DFT results

| Formula | Symmetry | System | Method | Calculated E$_{gap}$ [eV] | experiment |
|---|---|---|---|---|---|
| trigonal In$_{3}$Pt$_{2}$ | #164 | -4.5% uniaxial strain along [0001], other dimensions held | HSE06 | 0.00 | - |
| ε-titanium(II) oxide | - | -0.75% biaxial strain in the (0001) plane | LDA | 0.00 | - |
| monoclinic BiTe$_{2}$ | #12 | - | TASK | 0.35 | - |
| orthorhombic MoNbSe$_{4}$ | #35 | - | PBEsol+DMFT | 0.00 | - |
| monoclinic Zn$_{2}$Hg$_{4}$CdBeTe$_{8}$ | #8 | at 1 GPa | HLE17 | 0.53 | - |
| hexagonal molybdenum digermanide | #180 | +1.5% biaxial strain in the (0001) plane | vdW-DF3-opt2 | 0.00 | unstrained MoGe2 (phase not stated): band gap 0 eV (metallic, no gap) |
| rhombohedral Ru$_{2}$AlLaO$_{6}$ | #146 | - | PBEsol | 0.00 | - |
| trigonal Bi$_{4}$Cd$_{5}$Sr | #164 | -1% uniaxial strain along [11-20] | HSE06 | 0.00 | - |
| Fe2TeSeS2 | Pm | at 4 GPa | PBEsol | 0.00 | - |
| monoclinic MnAsS$_{4}$ | #12 | spins parallel | HSE06 | 0.00 | - |
| monoclinic In$_{2}$Co$_{2}$Pd$_{3}$ | #12 | -3% biaxial strain in the (100) plane | PBEsol | 0.00 | - |
| tetradymite-type Bi$_{2}$Se$_{2}$Te | - | - | HSE06+D3(BJ) | 1.06 | Bi2Se2Te (alloy, R-3m): band gap 0.25 eV (ARPES at 10-80 K) |